{"compound": "ordered GaP0.625As0.375", "space_group": "Pm", "method": "revPBE", "hole eff. mass (directional harmonic avg.) [m₀]": 0.152}
{"compound": "TiBiCo2O6", "space_group": "R3", "method": "DFT (PBE)", "largest atomic spin magnetic moment [μ_B]": 2.309}
{"compound": "CaEu2Ga3Si3", "space_group": "P63/mmc", "method": "PBE+U", "magnetic moment per atom [μB/atom]": 1.58}
{"compound": "TiRu3O8", "space_group": "C2/m", "system": "uniaxial strain ∥ [001]: -3%", "method": "GFN1-xTB (tight binding)", "mean atomic volume [Å3/atom]": 10.1}
{"compound": "CO2", "space_group": "P42/mnm", "method": "DFT-LDA", "mass per unit volume [g/cm³]": 2.992, "average distance from each atom to its closest neighbor [Å]": 1.454, "a [Å]": 4.783, "c [Å]": 2.135, "average distance from the C site to its 6 nearest neighbors [Å]": 1.681, "experiment": "CO2 (cubic, Pa-3): density 1.56 g/cm³ (194 K)"}
{"compound": "MoOs2Al", "space_group": "Fm-3m", "method": "DFT-LDA", "remark": "without LO-TO splitting", "maximum zone-center phonon frequency (no LO-TO splitting) [cm⁻¹]": 321}
{"compound": "ordered Sn0.125Si0.875C", "space_group": "Pm", "method": "optB86b-vdW", "calculated band gap [eV]": 1.58}
{"compound": "Nb5Se4", "space_group": "I4/m", "method": "vdW-DF", "calculated band gap [eV]": 0.00, "experiment": "band gap 0 eV (a metal, no gap)"}
{"compound": "rutile TiO2", "space_group": "P42/mnm", "system": "-0.5% biaxial strain in the (001) plane", "method": "r²SCAN+D3(BJ)", "lowest zone-centre optic mode frequency (negative when imaginary) [cm⁻¹]": 90.16, "relative permittivity ε_r (electronic contribution, averaged over directions)": 7.010, "long-wavelength refractive index n_∞ averaged over polarisation directions": 2.648, "signed birefringence (n_ε − n_ω)": 0.207, "experiment": "unstrained TiO2 (rutile, P42/mnm): electronic permittivity 7, refractive index 2.903 (at 589 nm, higher of two principal indices), size of the birefringence 0.287 (mean value)"}
{"compound": "PtMo3Te8", "space_group": "Pmm2", "system": "-0.75% biaxial strain in the (010) plane", "method": "rVV10", "density of electronic states g(E) within roughly 0.4 eV on either side of the Fermi level [states/eV per atom]": 0.382, "total energy per atom referenced to zero strain [meV per atom]": 1.032, "mean in-plane normal stress in the tension-positive convention [GPa]": -0.812}
{"compound": "ordered MoS1.5Se0.5", "space_group": "P3m1", "system": "uniaxial strain ∥ [1-100]: +3%", "method": "DFT-LDA", "calculated band gap [eV]": 0.55, "experiment": "MoS1.5Se0.5 (alloy, P63/mmc): optical gap 1.79 eV (1 layer, photoluminescence)"}
{"compound": "IrCoSi4", "space_group": "R-3m", "system": "at 16 GPa", "method": "DFT (PBEsol)", "mean atomic volume [Å3/atom]": 12.9}
{"compound": "RbCsPtI6", "space_group": "F-43m", "method": "DFT (PBE)", "remark": "doubtful: it includes the strain energy of another functional's geometry", "E_form [eV per atom]": -0.92}
{"compound": "VNbN2", "space_group": "P63/mmc", "method": "PET-OMat-S (machine-learned potential)", "bulk modulus [GPa]": 319}
{"compound": "Mo6PbS8", "space_group": "R-3", "system": "-1.5% biaxial strain in the (0001) plane", "method": "DFT (PBEsol)", "strain along the (0001) plane normal [%]": 0.822}
{"compound": "ordered Mg1.5Cd1.5As2", "space_group": "P-42m", "system": "with the lattice vectors of Mg3Cd3P4", "method": "DFT-LDA", "calculated band gap [eV]": 0.00}
{"compound": "NaCl-type RbBr", "system": "external pressure of 0.5 GPa", "method": "LAK", "mean atomic volume [Å3/atom]": 39.6, "experiment": "RbBr (Fm-3m) at ambient pressure: volume 40.65 Å³/atom (diffraction)"}
{"compound": "W5Mo2N7", "space_group": "P-6m2", "system": "-2% uniaxial strain along [0001]", "method": "DFT (PBEsol)", "density of electronic states g(E) within roughly 0.4 eV on either side of the Fermi level [states/eV per atom]": 0.509, "total energy per atom referenced to zero strain [meV per atom]": 7.043, "uniaxial stress (+ tensile, − compressive) [GPa]": -11.59}
{"compound": "FeB-type YPt", "system": "uniaxial strain ∥ [001]: -1.2%", "method": "PET-MAD-S 1.6 (machine-learned potential)", "mean atomic volume [Å3/atom]": 22.0}
{"compound": "K2SbNbO6", "space_group": "Fm-3m", "method": "DFT (PBE)", "electron effective mass [m₀]": 0.32}
{"compound": "Al3P2As", "space_group": "Cc", "method": "DFT (PBE)", "remark": "doubtful", "electron effective mass [m₀]": 0.32}
{"compound": "HfSi3C4", "space_group": "P-4m2", "method": "GFN1-xTB (tight binding)", "electron effective mass [m₀]": 0.78}
{"compound": "Mn2ZnAl", "space_group": "P4/mmm", "method": "SevenNet-l3i5 (machine-learned potential)", "remark": "doubtful: it relaxed to a cell whose proportions differ from the given one's by over 8%", "mean atomic volume [Å3/atom]": 13.0}
{"compound": "Li2CuClBr2", "space_group": "P3m1", "method": "rSCAN", "calculated smallest valence-to-conduction band gap at the same k-point [eV]": 2.310}
{"compound": "CuPt-ordered In0.5Ga0.5P", "system": "uniaxial strain ∥ [0001]: +0.5%", "method": "PW91", "mean atomic volume [Å3/atom]": 23.8}
{"compound": "Sc2InAlN4", "space_group": "I-4m2", "method": "DFT (PBEsol)", "lowest zone-centre optic mode frequency (negative when imaginary) [cm⁻¹]": -115.0, "relative permittivity ε_r (electronic contribution, averaged over directions)": 8.596, "long-wavelength refractive index n_∞ averaged over polarisation directions": 2.932}
{"compound": "CuPt-ordered GaAs0.5Sb0.5", "system": "-1.5% strain along [0001], no Poisson relaxation", "method": "PBEsol+D3", "calculated band gap [eV]": 0.00, "experiment": "unstrained GaAs0.5Sb0.5 (alloy, F-43m): band gap 0.81 eV"}
{"compound": "MgInAlO4", "space_group": "R3m", "method": "r2SCAN meta-GGA", "mean atomic volume [Å3/atom]": 11.1}
{"compound": "ordered Cd0.5Hg0.5S", "space_group": "Cm", "method": "DFT (PBEsol)", "bulk modulus [GPa]": 61}
{"compound": "AlTaO4", "space_group": "Pbcn", "system": "+0.5% biaxial strain in the (010) plane", "method": "DFT (PBEsol)", "a [Å]": 4.497, "unit cell dimension b [Å]": 11.25, "c [Å]": 4.791, "mass per unit volume [g/cm³]": 7.450, "average distance from each atom to its closest neighbor [Å]": 1.896, "shortest Ta–neighbor distance in the first coordination shell [Å]": 1.922, "experiment": "AlTaO4 (Pbcn): a = 4.473, b = 11.308, c = 4.775 Å (diffraction, on the paper's own axes); unstrained AlTaO4 (alumotantite, Pbcn): density 7.47 g/cm³"}
{"compound": "α-Li2O", "method": "PET-OMAD-S (machine-learned potential)", "G_VRH [GPa]": 69.70, "Young's modulus (Voigt–Reuss–Hill average) [GPa]": 161.7, "second-order elastic constant C11 [GPa]": 205.2, "second-order elastic constant C12 [GPa]": 16.42, "second-order elastic constant C44 [GPa]": 56.81, "Poisson's ratio (Voigt–Reuss–Hill average)": 0.160, "experiment": "Young's modulus 140 GPa (ceramic), C11 216 GPa, C12 25 GPa, C44 59 GPa (300 K, inelastic neutron scattering)"}
{"compound": "Zr3GeSSe7", "system": "freestanding sheet", "method": "DFT (PBEsol)", "remark": "doubtful", "work function [eV]": 5.73}